Calculated properties

At the r²SCAN level, boron sulfide [No. 8] shows a formation energy of -0.50 eV per atom. Measurements on B2S3 (phase not stated) find a formation enthalpy of -238 kJ/mol, or -0.493 eV/atom (298 K). According to r2SCAN+rVV10, NbVS4 [Pmma] has a volume of 18.9 Å³ per atom. At the HSE level, Sr3Sc2Si3O12 [No. 230] shows a computed least direct gap of 5.51 eV. At the r²SCAN level, Mg7Mn5V4O16 [P-4m2] shows a largest atomic moment of 4.08 μB, a magnetisation of 0.00 T and a lead of parallel spins over the best other order of -182 meV per magnetic atom. At the r2SCAN+rVV10 level, boron oxide [No. 173] shows a volume of 20.8 Å³ per atom. As measured, B2O3 (P3121) has a volume of 9.05 Å³/atom (diffraction). According to r2SCAN+U, Ti3V2O8 [No. 134] has a largest altermagnetic splitting of 0.21 eV, a mean altermagnetic splitting of 0.037 eV and a lead of the best altermagnetic order over the best other of 9.7 meV per magnetic atom. According to optB86b-vdW, Ag3RuS8 [No. 10] has a volume of 18.9 Å³ per atom. According to r²SCAN, MgGa2GeO6 [No. 74] has a net magnetic moment of 0.00 μB per atom. According to r²SCAN, Cu5RuO4 [No. 2] (remark: the magnetic order is undecided) has a net magnetic moment of 0.00 μB per atom. According to r2SCAN+rVV10, Cd2AsSe4F [No. 11] has a density of 5.02 g/cm³, an energy above competing phases of 98 meV/atom and a cohesive energy of 2.87 eV/atom. At the r2SCAN+rVV10 level, VAg2As2 [No. 12] shows a volume of 16.6 Å³ per atom. According to PBEsol with spin-orbit coupling, CaAuSb [No. 186] has an inversion energy by PBEsol (negative if inverted) of -0.86 eV.